At the evGW@r2SCAN level, α-Si3N4 in P31c shows a computed minimum direct band gap of 6.905 eV. In the lab, it shows an optical gap of 5.6 eV (powder, diffuse reflectance edge).

At the r2SCAN level, orthorhombic ordered VTa0.5Nb0.5C2 in Pmmm, #47 shows a density of 8.622 g/cm^3, a ⟨d_NN⟩ of 2.158 angstrom, a lattice constant a of 3.072 angstrom, a lattice constant b of 4.322 angstrom, a c of 6.146 angstrom and a mean bond length between the V site and its 6 nearest neighbours of 2.169 angstrom.

At the vdW-DF2 level, orthorhombic Sb2Ga3BP6 in Pmm2, #25 shows a density of states within about 0.4 eV of the Fermi energy of 0.171 states/eV per atom.

According to r2SCAN, BaRuGa3 in I4mm has a cell volume per atom of 23 Å3/atom.

At the HSE06 level, monoclinic In4AlBi3Sb2 in C2, #5 shows a computed bandgap of 0.0 eV.

At the PBEsol level, Cd5S4Te in R3m shows a cell volume per atom of 26 Å3/atom.

At the PET-MAD-S 1.6 (machine-learned potential) level, chalcopyrite CuGaS2 in I-42d, #122 ((001)-plane biaxial strain: +1.5%) (remark: without LO-TO splitting) shows a highest-frequency Γ mode without LO–TO splitting of 341 cm-1. As measured, unstrained CuGaS2 (chalcopyrite, I-42d) has a highest zone-centre phonon of 372 cm⁻¹ (Raman spectroscopy).

At the r2SCAN+D3(BJ) level, rhombohedral Hf5C in R-3m, #166 (remark: without LO-TO splitting) shows a highest-frequency Γ mode without LO–TO splitting of 607 cm-1.